DFT results

Within r2SCAN meta-GGA, orthorhombic CaCrOSe (Pmn2_1, #31) (on the lattice of CaCrOS) is found to have a magnetic moment of 0.00 μB/atom.

Within optPBE-vdW, trigonal BaRhAsO6 (P312, #149) is found to have a magnetic moment of 0.22 μB/atom.

MnRu3Sn8 (P422) was studied in MS2, where its magnetic moment equals 0.33 μB/atom.

Within r2SCAN meta-GGA, L21 Co2MnGa (+0.8% uniaxial strain along [110]) is found to have a magnetic moment of 1.10 μB/atom. Experimentally, unstrained Co2MnGa (L21, Fm-3m) has a saturation moment per atom of 1.01 μB (spontaneous magnetisation at 4.2 or 5 K).

Within BLYP, trigonal Co-Cu-In compound CoCu2In2 (P3m1, #156) (at 16 GPa) is found to have a magnetic moment of 0.00 μB/atom.

cubic manganese telluride (MnTe) (F-43m, #216) was studied in DFT (PBEsol), where its magnetic moment equals 2.44 μB/atom.

Within r²SCAN+SOC, tetragonal V-Pd-Pt compound VPd2Pt (P4/mmm, #123) (-0.8% biaxial strain in the (100) plane) is found to have a magnetic moment of 0.34 μB/atom.

cubic Nb-Fe-Pd compound NbFe4Pd (F-43m, #216) was studied in DFT (PBEsol), where its magnetic moment equals 1.06 μB/atom.

trigonal MoSeTe (P-3m1, #164) (on the lattice of ZrSeTe) was studied in HSE06 hybrid DFT, where its magnetic moment equals 0.70 μB/atom.

Within r2SCAN meta-GGA, cubic Mn-Ga compound MnGa (P2_13, #198) (at 15 GPa) is found to have a magnetic moment of 1.48 μB/atom.

SrCo2CuO4 (P4/mmm) was studied in DFT (PBEsol), where its magnetic moment equals 0.63 μB/atom.

Heusler FeCo2Ge (Fm-3m, #225) (+1.6% uniaxial strain along [111]) was studied in r2SCAN meta-GGA, where its magnetic moment equals 1.50 μB/atom. Experiment gives unstrained FeCo2Ge (full-Heusler, Fm-3m) a saturation moment per atom of 1.435 μB.

rhombohedral LiFe2IO6 (R3, #146) was studied in WC, where its magnetic moment equals 0.00 μB/atom.

Pd3FeZn2 (P4/mmm) was studied in r2SCAN meta-GGA, where its magnetic moment equals 0.61 μB/atom.

FeCoGa2 (C2/m) was studied in DFT (PBEsol), where its magnetic moment equals 0.07 μB/atom.

Within TASK, orthorhombic manganese(II) oxide (MnO) (Cmc2_1, #36) (-3% biaxial strain in the (001) plane, other dimensions held) is found to have a magnetic moment of 0.00 μB/atom.

Within DFT-LDA, monoclinic CoFCl (P2_1/m, #11) is found to have a magnetic moment of 1.00 μB/atom.

AlB2-type CrB2 (P6/mmm) was studied in DFT-LDA, where its magnetic moment equals 0.00 μB/atom.

Within r²SCAN+rVV10, MoPtTe4 (P-3m1) is found to have a magnetic moment of 0.38 μB/atom.

tetragonal cobalt gallium selenide (CoGa2Se4) (I-42m, #121) was studied in r²SCAN+rVV10, where its magnetic moment equals 0.00 μB/atom.

Within r2SCAN meta-GGA, Cs2MoOF5 (I4mm) is found to have a magnetic moment of 0.11 μB/atom.

Within AM05+U+SOC, trigonal Mg3Mn3Se4Te2 (P3m1, #156) (+3% biaxial strain in the (0001) plane) (remark: not the ground state) is found to have a magnetic moment of 1.25 μB/atom.

orthorhombic VO2At (Cmcm, #63) was studied in DFT (PBEsol), where its magnetic moment equals 0.23 μB/atom.

Fe4Ga4SiGe (C2/m) was studied in PBEsol+SOC (remark: not the ground state), where its magnetic moment equals 0.60 μB/atom.